* ordered W$_{0.5}$Mo$_{0.5}$Co$_3$ [P$\bar{6}$m2]: EAM (force field) average volume per atom 12.2 A^3/atom
* Er$_4$CoCd [F$\bar{4}$3m]: PBE average volume per atom 24.5 A^3/atom
* SnSi5C4Ge2 [P3m1], +2.4% uniaxial strain along [1-100]: GFN1-xTB (tight binding) average volume per atom 15.2 A^3/atom
* ZnCl2 [R-3m]: PBE+D3(BJ) average volume per atom 21.3 A^3/atom [lab value: ZnCl2 (P21/c): volume = 25.33 Å³/atom (diffraction)]